First-principles data

With HSE, we obtain for Y<sub>2</sub>ReRu<sub>2</sub> (Immm, orthorhombic) a theoretical bandgap energy of 0.00 eV.

With GGA-PBEsol, we obtain for Sr<sub>2</sub>FeNbO<sub>6</sub> (C2/m, monoclinic) (remark: not the ground state) an atomic volume of 12.3 Å3/atom.

Calculations on In3GaAl2As6 (Cm) (+2.4% biaxial strain in the (001) plane, other dimensions held) with r²SCAN yield an onset energy of strong light absorption (abs. coeff. 10/μm) of 1.922 eV, a reflectance at 589 nm of 37.88 %, an index of refraction at 589 nm of 4.056, an extinction coefficient at 589 nm of 0.745, an index of refraction at 193 nm of 1.135 and an extinction coefficient at 193 nm of 2.504.

Calculations on CaCu5-type LaNi5 (P6/mmm) with BEEF-vdW yield an atomic volume of 14.6 Å3/atom. When it is measured, the volume is 14.42 Å³/atom (diffraction).

With r²SCAN, we obtain for Mn<sub>2</sub>FePd<sub>6</sub> (Fmmm, orthorhombic) (strained +3% in shear between [100] and [010]) (remark: not the ground state) a net spin moment of 1.48 μ_B/atom.

With PBEsol+DMFT, we obtain for CoNi<sub>3</sub>Pt<sub>4</sub> (I4/mmm, tetragonal) a largest paramagnetic-state d-shell local moment at long times of 1.330 Bohr magnetons, a maximum short-time (τ = 0) d-shell moment of 1.817 Bohr magnetons and a mass enhancement factor of 2.038.

Calculations on 2H-WTe<sub>2</sub> (P6<sub>3</sub>/mmc, hexagonal) (under 1 GPa) with LDA yield a theoretical min. direct gap of 1.119 eV.

Calculations on CaLiP (P6<sub>3</sub>/mmc, hexagonal) with LDA yield an atomic volume of 18.1 Å3/atom.

Calculations on MnFeSi4 (P4/mmm) with EV93 yield a net spin moment of 0.09 μ_B/atom.

With PET-OMAD-S (machine-learned potential), we obtain for Ir<sub>4</sub>Rh<sub>4</sub>Zn<sub>4</sub>MgAl<sub>3</sub> (P-42m, tetragonal) a ΔH<sub>f</sub> of -0.59 eV atom⁻¹.

With PET-OMAD-S (machine-learned potential), we obtain for Ba<sub>2</sub>PbTiO<sub>6</sub> (Fm-3m, cubic) (+3% isotropic strain within the (001) plane) an E<sub>strain</sub> of 19.74 meV/atom and a mean in-plane stress σ<sub>∥</sub> (positive = tensile) of 7.107 GPa.

With LAK, we obtain for Nb<sub>4</sub>B<sub>2</sub>SnSe (P-6m2, hexagonal) an electronic density of states near the Fermi level (within about 0.2 eV) of 0.348 states/eV per atom.